Computed values

* trigonal MoSSe (P-3m1), sheet, 3-layer stack: SCAN computed E_g^dir 1.703 eV
* rock-salt CdS (Fm-3m), Hg substituting for Cd, 1 in 16: DFT-PBEsol computed electronic gap between occupied and empty levels 0.000 eV
* Al2PAs (R3m): MACE-MPA-0 (machine-learned potential) G_VRH 39.02 GPa, E_VRH 102.4 GPa, elastic constant C11 152.0 GPa, elastic constant C12 64.47 GPa, elastic constant C13 55.80 GPa, elastic constant C33 162.4 GPa
* cubic TaSi3Ge4 (P-43m): DFT-PBE (remark: doubtful) average DOS within approximately ±0.4 eV of the Fermi level 0.373 states/eV per atom
* NiCuAl (I4mm), (100) surface, 4.4 Å film: DFT-PBEsol workfunction 4.50 eV
* MgHf2O5 (Cmcm), (001) surface, 10.4 Å film: DFT-r2SCAN electron affinity 1.47 eV
* TiPdGe (P-62m): DFT-PBE formation energy from the elements -0.68 eV/atom
* 3C-silicon carbide (F-43m), (110) slab, H-passivated thin film, t = 10.8 Å: DFT-PBE computed E_g^dir 1.900 eV [lab value: bulk SiC (cubic, F-43m): smallest direct gap 6.0 eV (300 K)]
* orthorhombic TiPdSi2 (Pmn2_1), (100) slab, 7.8 Å slab: DFT-PBE average DOS within approximately ±0.2 eV of the Fermi level 0.464 states/eV per atom
* orthorhombic TiNbGa2 (Pmmm): DFT (LDA) formation energy from the elements -0.43 eV/atom
* rhombohedral InAlS3 (R3c), (11-20) slab, 9.5 Å slab: DFT-PBE electron affinity 4.83 eV
* rhombohedral barium hexafluorogermanate (BaGeF6) (R-3m), (11-20) slab, 7.5 Å slab: DFT-PBE ionization potential (IP) 9.08 eV
* CuAlTe2 (I-42d), (110) surface, 6.4 Å film: DFT-PBE electron affinity 4.67 eV
* trigonal TaGeSi (P3_212), (0001) slab, 13.3 Å slab: PET-OMat-S (machine-learned potential) surface energy per unit area 1.67 J/m²
* orthorhombic tin monoselenide (Pnma), sheet, layer number N = 1: GLLB-SC (remark: doubtful) hole effective mass (harmonic mean over directions) 0.142 m_e
* cubic MgCd3O4 (P-43m): PW91 (remark: doubtful: it includes the strain energy of another functional's geometry) mixing enthalpy with respect to F-43m CdO and F-43m MgO 3.281 meV atom⁻¹
* Na2MgC2O6 (R-3), P substituting for O, 1 in 24: DFT-PBE total spin moment m_s of the cell 1 μ_B, max. atomic spin moment m_s 0.186 μ_B
* orthorhombic RuCuAl (Fmmm), V_Cu^{×} center, 24-atom simulation cell: DFT-PBE average DOS within approximately ±0.4 eV of the Fermi level 0.617 states/eV per atom
* Fe2PtPd (Pmmm): DFT-PBEsol average DOS within approximately ±0.2 eV of the Fermi level 0.647 states/eV per atom, average Fermi velocity 4.432 10⁵ m/s, spin polarization around the Fermi energy -45.39 %, max. atomic spin moment m_s 2.871 μ_B
* hexagonal niobium monocarbide (NbC) (P6_3/mmc), (11-20) slab, 6.2 Å slab: MEAM (force field) surface energy per unit area 2.46 J/m² [lab value: NbC (Fm-3m): mean surface energy 2.35 J/m²]
* PbSnSSe (R3m): DFT-PBEsol (remark: doubtful: the gap is so narrow that the bands may be crossed or inverted) computed E_g^dir 0.044 eV
* MnP-type PtGe (Pnma): SevenNet-0 (machine-learned potential) average volume per atom 16.9 Å³/atom [lab value: volume 16.08 Å³/atom (diffraction)]
* CsCl-type MgRh (Pm-3m): DFT-PBE length of lattice vector a 3.123 angstrom [lab value: a = 3.099 Å (X-ray powder diffraction)]
* tetragonal Sr3Ti2SnO9 (P4/mmm): DFT-PBE length of lattice vector a 4.003 angstrom, lattice constant c 11.96 angstrom